Computed values

Calculations on Ta3NbC4 in Cmmm (+1.5% strain applied along the [001] axis) with PBE yield a lattice constant a of 6.302 Å, a cell length b of 8.952 Å, a lattice constant c of 3.212 Å, a D_calc of 12.53 g/cm3, an average nearest-neighbor distance ⟨dNN⟩ of 2.236 Å and a distance from niobium to the closest atom in its first coordination shell of 2.248 Å.
With PBE, we obtain for YMg3Si2 in P6/mmm (0.5 GPa) a density of states within about 0.2 eV of the Fermi energy of 0.476 states/eV per atom.
Calculations on InGa5P3As3 in P3m1 (1.5 GPa) with r2SCAN yield a hole conductivity effective mass (directional harmonic mean) of 0.194 m₀.
Calculations on SnSSe in Cm (-2% strain applied along the [010] axis) with LDA yield a calculated min. direct gap of 0.606 eV.
With LDA, we obtain for rock-salt NbC (+1.6% biaxial strain parallel to (001)) a volume per atom of 11.0 A^3/atom. Experimentally, unstrained NbC (Fm-3m) has a volume of 11.16 Å³/atom (diffraction).
With PBEsol, we obtain for In6Se7 in P21/m (-2.25% biaxial strain parallel to (100)) an energy difference ΔE with respect to the unstrained lattice of 5.842 meV per atom and an avg. in-plane stress (+ = tension) of -1.649 GPa.
Calculations on B7N4P3 in R3m (+1.5% biaxial strain in the (0001) plane) with PBEsol yield a volume per atom of 8.4 A^3/atom.
Calculations on NaAlO2 in Fd-3m with PBE yield a volume per atom of 16.1 A^3/atom.
With PBE+D3(BJ), we obtain for TiPtSe4 in P2/m a formation energy of -0.66 eV/atom.
Calculations on GaS in P-6m2 (+1.5% biaxial strain parallel to (0001)) with PBE0 yield a calculated min. direct gap of 2.782 eV. As measured, unstrained GaS (hexagonal layered, P63/mmc) has a smallest direct gap of 3.1 eV.
Calculations on ZrSiC2 in P63mc (-3% biaxial strain in the (10-10) plane) with LAK (remark: doubtful: the k-points may have missed a band edge, or a crossing of bands) yield a calculated min. direct gap of 1.214 eV.
With PBE, we obtain for SnSiO4 in P2 (remark: doubtful) a hole conductivity effective mass (directional harmonic mean) of 5.411 m₀.